First-principles data

- α-Sb2O3: MS2 a-axis lattice constant 11.200 Å; vs experiment: a = 11.152 Å (diffraction)
- cubic Na2S: RPBE a-axis lattice constant 6.676 Å; vs experiment: a = 6.539 Å (antifluorite)
- CdI2-type VCl2 (space group P-3m1): PBE0 a-axis lattice constant 3.605 Å, c lattice constant 6.755 Å; vs experiment: a = 3.601, c = 5.835 Å (CdI2 type)
- Tl6SI4 (space group P4/mnc), on the r2SCAN+rVV10 structure: HSE06 with spin-orbit coupling theoretical energy gap 1.78 eV; vs experiment: band gap = 2.04 eV
- RbBiGeS4 (space group P21/c), on the r2SCAN+rVV10 structure: G0W0@PBE theoretical smallest direct gap 2.89 eV
- tetragonal Sr2CuO2Cl2 (space group I4/mmm, #139), geometry optimized with r2SCAN: r2SCAN with independent particles and r2SCAN's gap (remark: at long wavelengths) refractive index 2.32, birefringence Δn 0.566
- RuIn3 (space group P42/mnm): revPBE+D3 formation energy from the elements -0.09 eV atom⁻¹
- matlockite-type SrClF: r2SCAN0 a-axis lattice constant 4.111 Å, c lattice constant 6.958 Å; vs experiment: a = 4.126 Å (PbFCl type)
- cubic CdF2: optB88-vdW isotropic modulus of rigidity 29.7 GPa, isotropic Young's modulus 81.3 GPa, aggregate Poisson's ratio 0.369, stiffness matrix element C11 175 GPa, stiffness matrix element C12 67.8 GPa, stiffness matrix element C13 67.8 GPa; vs experiment: shear modulus = 32.62 GPa (fluorite, 295 K, Hill average of single-crystal constants, ultrasonic pulse), Poisson's ratio = 0.358 (fluorite, 295 K, Hill average of single-crystal constants, ultrasonic pulse), C11 = 186 GPa (fluorite, single crystal, 300 K, ultrasonic), C12 = 66.74 GPa (fluorite, single crystal, 300 K, ultrasonic)
- antifluorite Be2B (space group Fm-3m): HSE06+D3 average volume per atom 7.6 Å³/atom; vs experiment: volume = 8.49 Å³/atom (diffraction)
- orthorhombic bismuth gallium oxide Bi2Ga4O9 (space group Pbam, #55): HSEsol stiffness matrix element C33 230 GPa, stiffness matrix element C44 71.2 GPa, stiffness matrix element C66 80.8 GPa
- CdSnP2 chalcopyrite: r2SCANh Debye characteristic temperature 295 K; vs experiment: Debye temperature = 264 K (chalcopyrite)